Computed values

Formula & Symmetry & System & Method & Result \\
\hline
Zr$_4$Sr$_4$O$_{11}$ & No. 6 & B interstitial & r²SCAN & B binding energy (one added atom) -1.97 eV; partial atomic volume of a single added B atom 11.4 Å^3; change in total magnetic moment of the cell on adding one B atom 3 μ_B \\
PtNaGe & No. 62 & - & r²SCAN & volume per atom 18.2 Å³/atom \\
BeHg$_2$Te$_3$ & No. 9 & - & r²SCAN+rVV10 & density ρ 7.33 g/cm^3; E$_{compound}$ − E$_{competing}$ phases 17 meV atom⁻¹; cohesive energy 2.37 eV per atom \\
InCuSiTe$_4$ & No. 82 & - & HSE06+D3 & calculated energy band gap 1.69 eV \\
NdNiP2 & I-4m2 & - & r²SCAN & density ρ 6.23 g/cm^3; E$_{compound}$ − E$_{competing}$ phases 36 meV atom⁻¹; density of states at the Fermi level 0.35 per eV per atom \\
RhCo$_3$ & No. 187 & - & r²SCAN & volume per atom 11.7 Å³/atom \\
DyCrB$_2$O$_6$ & No. 148 & - & r²SCAN+U & compression modulus 180 GPa \\
potassium metaantimonate (KSbO$_3$) & No. 227 & - & r²SCAN+rVV10 & enthalpy of formation -1.83 eV per atom \\
WNb$_4$Si$_3$ & No. 140 & - & r²SCAN & compression modulus 220 GPa \\
Ba$_3$Rb$_2$I$_8$ & No. 12 & - & an estimate of Ce³⁺'s light (r²SCAN+U ΔSCF and a learned potential's force constants) & estimated Stokes shift of the Ce³⁺ emission 0.13 eV; estimated PL linewidth of each Ce(III) doublet component at T = 300 K 138 meV \\
Ba6Ga2O8(O2) & I4/m & (101) surface & r²SCAN & surface energy γ 0.49 J m-2 \\
GaLa$_3$N & No. 221 & - & r²SCAN & volume per atom 26.1 Å³/atom \\
ScGeSi & No. 63 & - & r²SCAN & density ρ 4.56 g/cm^3; E$_{compound}$ − E$_{competing}$ phases 51 meV atom⁻¹; cohesive energy 4.74 eV per atom; density of states at the Fermi level 0.34 per eV per atom \\
Pt$_7$Sc & No. 225 & - & r²SCAN & enthalpy of formation -0.55 eV per atom \\
GaIrNb$_6$ & No. 200 & - & revTPSS & enthalpy of formation -0.34 eV per atom \\
CuAs$_2$O$_6$ & No. 12 & - & r²SCAN & volume per atom 9.9 Å³/atom \\